Simulation summary

RbTaF6 (R-3m) / r2SCAN / atomic volume 17.4 A^3/atom
Ba2CuCl6 (I4/mmm) / r2SCAN / atomic volume 25.2 A^3/atom
Pb2Cd3SnSe6 (P3m1, no. 156) / r2SCAN / atomic volume 25.7 A^3/atom
Cr2Ir (Fd-3m) / PET-OMAD-S (machine-learned potential) / atomic volume 12.0 A^3/atom
Zn3HgS3Se (Amm2) / PBEsol / atomic volume 21.5 A^3/atom
Ta2Se3 (P21/m), -1.5% biaxial strain in the (001) plane / r2SCAN / atomic volume 19.9 A^3/atom
Ba2MnSe4 (Fmmm, no. 69) / r2SCAN (remark: not the ground state) / atomic volume 28.5 A^3/atom
Co2AgCuAl6 (P3m1, no. 156), under 3 GPa / r2SCAN / atomic volume 14.3 A^3/atom
dizirconium carbide (Zr2C) (Pnma, no. 62) / GAM / atomic volume 17.1 A^3/atom
Pd3Cd4 (Immm, no. 71) / MACE-MPA-0 (machine-learned potential) / atomic volume 18.1 A^3/atom
Sc4C3 (I-43d), -1.6% biaxial strain in the (110) plane / r2SCAN-L / atomic volume 13.1 A^3/atom
manganese aluminum boride MAB phase, ε_[001] = -1%, uniaxial / PBEsol / atomic volume 8.8 A^3/atom [experiment: unstrained Mn2AlB2 (Cmmm): volume = 9.35 Å³/atom (diffraction)]